Calculations on VSnSe2S2 (P3m1) (uniaxial [1-100] strain of -3%) with PBE+D3(BJ) yield a computed electronic band gap of 0.0 eV.

Calculations on TiP (Fm-3m) with DFT (PBEsol) yield a mass per unit volume of 4.373 g/cm^3, a mean nearest-neighbour distance of 2.465 Å, a lattice constant a of 4.929 Å and a mean bond length between the P site and its 6 nearest neighbours of 2.465 Å. In the lab, TiP (hexagonal, P63/mmc) shows a density of 4.08 g/cm³ (298 K).

With DFT (PBEsol), we obtain for ZnGeO3 (R32) a volume of 10 Å³ per atom.

Calculations on ZnAlPS (R3m) with DFT (PBEsol) yield a min. optical phonon freq. at Γ (imag. as negative) of 82.86 cm⁻¹.

With DFT-LDA, we obtain for ordered Rb0.5Na0.5PbCl3 (P4/mmm) (3 GPa) a harmonic mean of the directional hole effective masses of 0.135 mₑ.

With DFT (PBE), we obtain for Ge3Si7 (Cm) (-1% biaxial strain in the (100) plane) a computed electronic band gap of 0.4 eV. Measurements on Si0.7Ge0.3 (alloy, amorphous) find an optical gap of 1.5 eV (film, hydrogenated (a-SiGe:H), Tauc plot).

With DFT (PBE), we obtain for a sheet of GaS (remark: without LO-TO splitting) a maximum zone-center phonon frequency (no LO-TO splitting) of 348 cm⁻¹.

With PBE+D3(BJ), we obtain for ordered InTe0.5Se0.25S0.25 (P3m1) a volume of 32 Å³ per atom.

Calculations on ZnCd5Te6 (P31m) (+1% biaxial strain in the (0001) plane) with r2SCAN meta-GGA yield a volume of 34 Å³ per atom.

With GFN1-xTB (tight binding), we obtain for In2GaAlP4 (P-4m2) (-1% biaxial strain in the (001) plane) a volume of 24 Å³ per atom.

Calculations on MgZnO2 (P3m1) (+2% biaxial strain in the (0001) plane) with rigid-ion Morse (force field) yield a strain energy of 3.590 meV per atom and a mean in-plane stress (negative in compression) of 2.009 GPa.

Calculations on WMo3S7Se (P3m1) (+1% biaxial strain in the (0001) plane) with GFN1-xTB (tight binding) (remark: doubtful: it relaxed to a cell whose proportions differ from the given one's by over 8%) yield a volume of 18 Å³ per atom.

With DFT (PBE), we obtain for SeO2 (P41212) a volume of 16 Å³ per atom. Experimentally, SeO2 (P42/mbc) has a volume of 14.58 Å³/atom (139 K, diffraction).

Calculations on ordered NaBr0.25Cl0.75 (Pm-3m) (biaxially strained by +4.5% in the (001) plane, cell otherwise fixed) with HSE06@PBE yield a computed electronic band gap of 5.8 eV.

Calculations on Li2Hf2O5 (P4/mmm) with DFT (PBE) yield a volume of 14 Å³ per atom.

Calculations on VSnSe4 (P3m1) (-1% equibiaxial strain in (0001)) with PBE+D3(BJ) yield a perpendicular strain ε_⊥ along the (0001) normal of 0.981 %.